Computed values

PtFe in I41/amd; SevenNet-0 (machine-learned potential); volume: 13.9 Å³/atom; vs experiment: PtFe (P4/mmm): volume 13.70 Å³/atom (diffraction)
MgZnCl4 in C2/m, +1.6% biaxial strain in the (100) plane, other dimensions held; PBE+D3(BJ); mean distance to the nearest neighbour: 2.495 Å; shortest distance from Cl to its first shell of neighbours: 2.491 Å; longest distance from Cl to its first shell of neighbours: 2.521 Å
2H-CuInO2; WC; volume: 13.9 Å³/atom; vs experiment: CuInO2 (R-3m): volume 13.60 Å³/atom (diffraction)
fluorite-type Al2Cu, (111) plane strained biaxially by +0.5%; DFT (PBEsol); lattice constant a: 5.743 Å; density: 4.120 g/cm³; mean distance to the nearest neighbour: 2.479 Å; shortest distance from Cu to its first shell of neighbours: 2.479 Å; longest distance from Cu to its first shell of neighbours: 2.490 Å; strain normal to the (111) plane: -0.301 %; vs experiment: unstrained Al2Cu (θ, I4/mcm): density 4.27 g/cm³
Hf1 N4 Si2 in #11; PET-OMat-S (machine-learned potential); volume: 12.5 Å³/atom
B2 CsBr; PW91; volume: 42.0 Å³/atom
C2 Hf3 N4 Nb3 in #12, ordered C2/m structure with 33% unlike-atom pairs; optB88-vdW; density of states within about 0.4 eV of the Fermi level: 0.359 states/eV per atom; energy relative to the C2/m order with 50% unlike pairs: 3.355 meV/atom
Ge3 N4 O2 Si1 in #1; PBE+D3(BJ); mean electron effective mass: 0.39 m_e
B2HfO5 in P21/c, +2.25% shear strain between [001] and [010]; DFT (PBE); energy relative to the unstrained cell: 2.014 meV/atom; shear stress: 3.309 GPa
Pt1 S2 Se2 V1 in #164, (0001) plane strained biaxially by -1.6%; PBE+D3(BJ); volume: 18.5 Å³/atom
Mn in #229, pressurized to 3 GPa; DFT (PBE); density of states within about 0.2 eV of the Fermi level: 2.017 states/eV per atom; mean Fermi velocity: 2.699 10⁵ m/s; spin polarisation near the Fermi level: 49.24 %; largest spin moment on one atom: 0.777 μB; vs experiment: Mn (α, I-43m) at ambient pressure: ordered moment 1.83 μB (for Mn, site II, noncollinear antiferromagnetic state, Freeman-Watson form factor, neutron diffraction)
Pb2ZrHfO6 in P4mm; SevenNet-l3i5 (machine-learned potential); energy relative to the Cm structure: 8.22 meV/atom
zinc-blende CdS in F-43m, -0.5% biaxial strain in the (110) plane; DFT (PBEsol) (remark: doubtful); mean electronic relative permittivity: 6.435; long-wavelength refractive index (mean over directions): 2.537; vs experiment: unstrained CdS (hawleyite, F-43m): refractive index 2.5 (at 589 nm); unstrained CdS (zincblende, F-43m): electronic permittivity 5.27
Ni1 Pd1 Si2 in #99, pressurized to 3 GPa; DFT (PBEsol); change in volume: -1.609 %
Al4 As3 Sb1 in #215, (001) plane strained biaxially by +0.75%; PET-OMAD-S+D3(BJ) (machine-learned potential); lowest optical phonon at the zone centre (negative if imaginary): 70.80 cm⁻¹
Mg1 S8 Zn7 in #6; SevenNet-l3i5 (machine-learned potential); volume: 20.6 Å³/atom
Al1 Cu2 O4 Sc1 in #2, keeping the Cu2InAlO4 lattice; DFT (PBE); elastic Debye temperature: 515.6 K
A15 V3Si, (111) plane strained biaxially by +1%; revTPSS; calculated band gap: 0.00 eV; vs experiment: unstrained V3Si (Pm-3n): band gap 0 eV (a metal, no gap)
GeCPb6 in Cm; PET-OMat-S (machine-learned potential); bulk modulus: 31 GPa
Co2 Hf1 Pd1 Si4 in #6; DFT (PBE); lattice constant a: 5.988 Å; lattice constant b: 2.984 Å; lattice constant c: 6.408 Å; density: 7.685 g/cm³; mean distance to the nearest neighbour: 2.379 Å; β of the conventional cell: 103.5 °
cubic double perovskite BaBiO3; DFT (PBE); density of states within about 0.2 eV of the Fermi level: 0.110 states/eV per atom
willemite-II Si3N4 in #220, (001) plane strained biaxially by +2%; HSE06@PBE; calculated band gap: 5.31 eV; vs experiment: unstrained Si3N4 (amorphous): band gap 5.0 eV (approximate value)
WMoN2 in P3m1, +2.25% uniaxial strain along [0001]; MACE-MPA-0 (machine-learned potential); lowest optical phonon at the zone centre (negative if imaginary): 83.71 cm⁻¹
Al1 Ga2 In1 O6 in #146, [0001]–[11-20] shear strain: +1.12%; SCAN; calculated band gap: 3.28 eV